NbGe (201) (space group No. 198) by r2SCAN meta-GGA -> electron work function 4.2 eV
cubic GaV4S8 by r2SCAN meta-GGA -> atomic volume 18 Å³ per atom [observed: volume = 17.34 Å³/atom (diffraction)]
Be4TeS3 (space group No. 26) by a search for surface states (r²SCAN) (remark: may differ on a face or cut of like energy) -> surface band gap (semilocal DFT) 3.04 eV
B13C2 (space group R-3m) by r2SCAN meta-GGA -> modulus of elasticity in shear 165 GPa, E 399 GPa [observed: shear modulus = 203 GPa, Young's modulus = 480 GPa]
InGaN2 (space group I-42d), neutral N vacancy, N-rich by r2SCAN meta-GGA -> formation energy E_f 1.5 eV
Ba2MnO3 (space group No. 62) by r2SCAN meta-GGA -> enthalpy of formation -2.5 eV/atom
beta-NaVO3 (space group Pnma) by r²SCAN+U -> atomic volume 14 Å³ per atom [observed: volume = 13.85 Å³/atom (diffraction)]
LiTaWO6 (space group No. 113) by r2SCAN meta-GGA -> atomic volume 11 Å³ per atom
TaW2Mo (space group No. 71) by r2SCAN meta-GGA -> modulus of elasticity in shear 127 GPa, E 331 GPa
Co2CuTe (space group No. 164) by r2SCAN meta-GGA -> maximum magnetic moment on an individual atom 2.13 μ_B, magnetization 0.00 T, absolute value of the spin polarization at EF 0.00 %, min(E_non-FM) − EFM -5 meV per magnetic atom
HfSnO4 (space group No. 10) by HSE06 hybrid DFT -> theoretical lowest direct bandgap 3.30 eV, theoretical band gap in the presence of spin-orbit coupling 3.30 eV
Sr3Ir8Ge7Si (space group P4mm) by r2SCAN meta-GGA -> atomic volume 19 Å³ per atom